Within PBEsol, Y$_{2}$In (space group P6$_{3}$/mmc) is found to have a lattice constant a of 5.318 Å, a lattice constant c of 6.638 Å, a density of 5.977 g/cm³ and a mean distance to the nearest neighbour of 3.153 Å. Experiment gives it a = 5.37, c = 6.79 Å (diffraction). Within PBE, ordered CdS$_{0.6}$Se$_{0.4}$ (space group Cm) is found to have a mean electron effective mass of 0.09 m_e. Within MACE-MPA-0 (machine-learned potential), InGaPAs (space group P3m1) is found to have a formation energy of -0.26 eV/atom. Within PBE, a 2D slab of ordered W$_{0.5}$Mo$_{0.5}$S$_{2}$ (-1% equibiaxial in-plane strain) is found to have a lowest optical phonon at the zone centre (negative if imaginary) of 144.5 cm⁻¹.